First-principles data

crystal  symmetry  case  theory  remark  result  observed
bcc quicksilver (001) surface  -  9.4-Å-thick slab  r2SCAN+D3(BJ)  doubtful: it includes the strain energy of another functional's geometry  surface energy σ 0.5 J m-2  -
monoclinic O10Ta3V  Pm  fluorine-for-oxygen substitution (site 1 of 10), 10% F doping  PBEsol+U  -  total spin moment m_s of the cell 1 μB; maximum atom-resolved spin moment 1.013 μB  -
cubic AlCl6Cs2Na  Fm-3m  neutral hydrogen interstitial defect, 30-atom host supercell  DFT (r2SCAN)  -  total spin moment m_s of the cell 1 μB; maximum atom-resolved spin moment 0.228 μB  -
monoclinic BiSb3Se3Te3  Cm  neutral tellurium vacancy defect (site 3 of 3), 30-site supercell, all Δμ = 0 relative to the elemental phases  r2SCAN+D4  doubtful: it includes the strain energy of another functional's geometry  formation energy E_f 1.7 eV  -
cubic Ga3Ti (111) surface  Pm-3m  9.1-Å-thick slab  DFT (r2SCAN)  -  work function Φ 4.3 eV  -
4H-cadmium diiodide  -  selenium-for-iodine substitution (site 1 of 2), site fraction 1/16  hybrid DFT (HSE06)  doubtful  total spin moment m_s of the cell 1 μB  -
rhombohedral AlBiLa2O6  R-3  -  MACE-MPA-0 (machine-learned potential)  -  V/N 14 Å³ per atom  -
I2NbS2  -  tellurium-for-iodine substitution in a sheet, 25% Te doping  MS2  -  electron affinity χ 5.4 eV  -
trigonal Ga2In2Se3Te  P3m1  arsenic-for-selenium substitution (site 1 of 3), site fraction 1/12  MACE-MPA-0+D3(BJ) (machine-learned potential)  -  substitution energy E_sub 1.3 eV  -
hexagonal trisilver arsenide  P6_3cm  neutral silver vacancy defect (site 3 of 4), supercell of 24 atoms, under silver-rich conditions  DFT-LDA  doubtful: it includes the strain energy of another functional's geometry  formation energy E_f 0.3 eV  -
monoclinic Ag2BiO3  Pc  neutral oxygen self-interstitial, 24-site supercell, all Δμ = 0 relative to the elemental phases  DFT (PBE)  doubtful: it includes the strain energy of another functional's geometry  formation energy E_f 1.3 eV  -
IrPtPd2Si4  Pm  -  DFT (PBEsol)  -  N(E) within ~0.4 eV of E_F 0.230 states/eV per atom  -
Sn2SiGeSe8  P-1  -  MACE-MPA-0 (machine-learned potential)  doubtful: the cell and its end members may not have kept one structure  energy of mixing ΔE_mix (reference states: SnGeSe4 and SnSiSe4, both in space group P21/c) 3.874 meV atom⁻¹  -
trigonal Ga8S3Se5  P3m1  phosphorus-for-sulfur substitution (site 3 of 3), site fraction 1/9  r2SCAN+D3(BJ)  doubtful  total spin moment m_s of the cell 0.125 μB; maximum atom-resolved spin moment 0.034 μB  -
monoclinic GaIn3SSe3  Pm  nanosheet, thickness 1 layer  DFT-LDA  -  m_e* 0.17 m₀  -
trigonal C2PtRb2 (11-20) surface  P-3m1  8.2-Å-thick slab  DFT (r2SCAN)  -  surface energy σ 0.4 J m-2  -
orthorhombic Ga2Pt2ScTa  Pmc2_1  neutral platinum vacancy defect (4-fold site), 24-site supercell, all Δμ = 0 relative to the elemental phases  vdW-DF-cx  doubtful: it includes the strain energy of another functional's geometry  formation energy E_f 1.8 eV  -
beta-Sn  I41/amd  (110) surface, 12.6 Å film  DFT (PBE)  -  surface energy σ 0.5 J m-2  Sn (I41/amd): mean surface energy 0.685 J/m² (at the melting point)
rhombohedral GaInN2 (11-20) surface  R3m  8.5-Å-thick slab  HSE06@PBE  -  computed minimum direct band gap 1.450 eV  In0.5Ga0.5N (alloy, wurtzite, P63mc): band gap 1.75 eV (film, 295 K, optical absorption)
tetragonal titanium monoaluminide (100) surface  P4/nmm  7.0-Å-thick slab  r2SCAN+rVV10  -  work function Φ 3.5 eV  -
orthorhombic silicon(IV) selenide  Fdd2  -  DFT (PBE)  -  computed band-gap energy 2.2 eV  SiSe2 (phase not stated): band gap 2.4 eV
rhombohedral CSTiZr  R3m  -  RPBE  -  N(E) within ~0.2 eV of E_F 0.386 states/eV per atom; ⟨v_F⟩ 2.976 10⁵ m/s  -
cubic C4SiSn3  P-43m  gallium-for-tin substitution, site fraction 1/12  AM05  doubtful: it includes the strain energy of another functional's geometry  substitution energy E_sub 0.2 eV  -
fluorite-type nickel disilicide (110) surface  -  9.6-Å-thick slab  DFT (PBE)  -  mean nearest-neighbour distance 2.326 Å; slab thickness d between the centres of the outermost atoms 7.793 Å; shortest interatomic contact 2.284 Å  -
beta-MoSi2  P6222  -  PET-MAD-S 1.6 (machine-learned potential)  -  V/N 13 Å³ per atom  MoSi2 (I4/mmm): volume 13.42 Å³/atom (diffraction)
zinc-blende indium monoantimonide (110) surface  F-43m  7.0-Å-thick slab  DFT (r2SCAN)  -  electron affinity χ 4.4 eV  electron affinity 4.59 eV (single crystal, (110) face, photoelectric threshold minus gap)
monoclinic sodium metaborate  P2_1/c  -  DFT (PBEsol)  -  V/N 13 Å³ per atom  NaBO2 (R-3c): volume 11.08 Å³/atom (diffraction)
monoclinic InN2Sc  Cm  germanium-for-nitrogen substitution (site 2 of 6), site fraction 1/18  DFT (PBEsol)  doubtful: the moment doesn't fit the electron count, so bands are partly filled on this k-mesh  total spin moment m_s of the cell 0.771 μB; maximum atom-resolved spin moment 0.128 μB  -
monoclinic B4Co3Mn  Pm  -  DFT (PBEsol)  -  enthalpy of formation -0.5 eV atom⁻¹  -
orthorhombic Al3GaN4  Pmn2_1  neutral antisite aluminum on the gallium sublattice, 32-site supercell, all Δμ = 0 relative to the elemental phases  DFT (PBEsol)  -  formation energy E_f -1.8 eV  -
GeSi2  C2/m  (100) surface, 17.7 Å film, hydrogen-capped  DFT (PBE)  -  slab thickness between the outermost non-H nuclei 15.64 Å; minimum interatomic distance excluding H atoms 2.359 Å  -
monoclinic Ge2MoSi2Ta (100) surface  C2/m  8.1-Å-thick slab  DFT (PBE)  doubtful: it includes the strain energy of another functional's geometry  surface energy σ 1.7 J m-2  -